## FLuSe (P-6m2)
r²SCAN+D3(BJ) results
average high-frequency dielectric constant: 6.051
long-wavelength index of refraction (isotropic average): 2.460
Δn (n$_e$ − n$_o$): 0.043

## BrPZn$_2$ (I-42d)
PBEsol+U results
average high-frequency dielectric constant: 6.373
long-wavelength index of refraction (isotropic average): 2.525
Δn (n$_e$ − n$_o$): 0.041

## brownmillerite barium indium oxide, uniaxial [100] strain of +2.4%, laterally clamped
r²SCAN+D4 results
average high-frequency dielectric constant: 4.181
long-wavelength index of refraction (isotropic average): 2.045

## trigonal silver dicyanamide (AgC$_2$N$_3$), sheared by +6.75% between the [0001] and [11-20] axes
r²SCAN+D4 results
average high-frequency dielectric constant: 3.621
long-wavelength index of refraction (isotropic average): 1.903

## AuCl$_6$Cs$_2$Cu (I4/mmm)
GGA-PBEsol results
remark: doubtful
average high-frequency dielectric constant: 13.19
long-wavelength index of refraction (isotropic average): 3.632

## SrCdO2 (Pnma)
GGA-PBEsol results
remark: doubtful
average high-frequency dielectric constant: 5.172
long-wavelength index of refraction (isotropic average): 2.274

## As$_2$CsKMg$_2$ (P4mm)
GGA-PBEsol results
remark: doubtful
average high-frequency dielectric constant: 7.191
long-wavelength index of refraction (isotropic average): 2.682

## O$_8$SiSn$_6$ (F-43m)
SOGGA11 results
average high-frequency dielectric constant: 5.767
long-wavelength index of refraction (isotropic average): 2.401
Δn (n$_e$ − n$_o$): 0.000

## Ba$_2$Li$_2$S$_5$Zr (C2/m), ε$_{biax}$ = +1% in the (001) plane
GGA-PBEsol results
remark: doubtful
average high-frequency dielectric constant: 6.226
long-wavelength index of refraction (isotropic average): 2.495

## Au$_2$GaO$_6$Sc (P2/m)
GGA-PBEsol results
remark: doubtful
average high-frequency dielectric constant: 6.928
long-wavelength index of refraction (isotropic average): 2.632

## SSe$_2$Te$_3$Zn$_6$ (Pm)
r²SCAN results
average high-frequency dielectric constant: 7.083
long-wavelength index of refraction (isotropic average): 2.661

## cadmium thioindate (I-42m), sheared by +1.5% between the [001] and [100] axes
GGA-PBEsol results
remark: doubtful
average high-frequency dielectric constant: 6.348
long-wavelength index of refraction (isotropic average): 2.520
measured: unstrained CdIn2S4 (Fd-3m): electronic permittivity = 6.5, refractive index = 2.55

## MgCd2HgS4 (Pm), -2.4% uniaxial strain along [001]
GGA-PBEsol results
remark: doubtful
average high-frequency dielectric constant: 6.306
long-wavelength index of refraction (isotropic average): 2.511

## AlBr$_6$GeRb (P312)
r²SCAN results
average high-frequency dielectric constant: 3.322
long-wavelength index of refraction (isotropic average): 1.823
Δn (n$_e$ − n$_o$): -0.247

## AgBa$_2$CuO$_8$ (P1)
GGA-PBEsol results
remark: doubtful: it relaxed to a cell whose proportions differ from the given one's by over 8%
average high-frequency dielectric constant: 6.938
long-wavelength index of refraction (isotropic average): 2.634

## AgAu$_2$Cl$_6$K$_3$ (C2/m)
r²SCAN results
average high-frequency dielectric constant: 2.340
long-wavelength index of refraction (isotropic average): 1.530

## AsB$_2$P (I-42d), uniaxial [110] strain of -4.5%, laterally clamped
r²SCAN+D3(BJ) results
remark: doubtful
average high-frequency dielectric constant: 9.094
long-wavelength index of refraction (isotropic average): 3.016

## Ba4ZnO5 (I4)
AK13 results
average high-frequency dielectric constant: 3.866
long-wavelength index of refraction (isotropic average): 1.966
Δn (n$_e$ − n$_o$): -0.092

## Bi$_3$Rb$_3$SSe$_3$Te$_2$ (Cm)
GGA-PBEsol results
remark: doubtful
average high-frequency dielectric constant: 9.816
long-wavelength index of refraction (isotropic average): 3.133

## Cs$_2$F$_2$H$_4$KNa$_3$ (C2)
GGA-PBEsol results
average high-frequency dielectric constant: 2.816
long-wavelength index of refraction (isotropic average): 1.678

## BaP$_2$S$_8$Ti (P-3), ε$_{biax}$ = +4.5% in the (0001) plane
GGA-PBEsol results
remark: doubtful
average high-frequency dielectric constant: 10.94
long-wavelength index of refraction (isotropic average): 3.308

## Sc3In3Al2N8 (P2/m)
r²SCAN results
average high-frequency dielectric constant: 7.548
long-wavelength index of refraction (isotropic average): 2.747

## KTaO3 (Pm-3m)
GGA-PBEsol results
average high-frequency dielectric constant: 5.527
long-wavelength index of refraction (isotropic average): 2.351
Δn (n$_e$ − n$_o$): 0.000
measured: electronic permittivity = 4.3 (single crystal, infrared reflectivity), refractive index = 2.2256 (single crystal, at 633 nm, refractive index at 1539 nm)

## AuBiRb$_2$ (Cmcm)
GGA-PBEsol results
remark: doubtful
average high-frequency dielectric constant: 8.562
long-wavelength index of refraction (isotropic average): 2.926

## PdTeO4 (C2/c)
GGA-PBEsol results
remark: doubtful
average high-frequency dielectric constant: 6.693
long-wavelength index of refraction (isotropic average): 2.587

## As$_4$BeGe$_2$Mg (I-4)
GGA-PBEsol results
remark: doubtful
average high-frequency dielectric constant: 13.67
long-wavelength index of refraction (isotropic average): 3.697

## BiCaI$_6$K (P312), ε$_{biax}$ = +0.8% in the (0001) plane
r²SCAN+D3(BJ)-ATM results
average high-frequency dielectric constant: 3.846
long-wavelength index of refraction (isotropic average): 1.961
Δn (n$_e$ − n$_o$): -0.127

## CsLiTe (Pnma)
EV93 results
average high-frequency dielectric constant: 3.777
long-wavelength index of refraction (isotropic average): 1.943

## KLiB2O4 (I-4)
LDA results
average high-frequency dielectric constant: 3.038
long-wavelength index of refraction (isotropic average): 1.743
Δn (n$_e$ − n$_o$): -0.010

## As$_2$InNaO$_7$ (C2)
r²SCAN+D3(BJ) results
average high-frequency dielectric constant: 3.096
long-wavelength index of refraction (isotropic average): 1.760

## Ca$_4$F$_4$OS (C2/m)
r²SCAN+D3(BJ)-ATM results
average high-frequency dielectric constant: 2.966
long-wavelength index of refraction (isotropic average): 1.722

## Lu$_2$NbO$_8$Ta (I-4)
GGA-PBEsol results
average high-frequency dielectric constant: 4.921
long-wavelength index of refraction (isotropic average): 2.218
Δn (n$_e$ − n$_o$): -0.069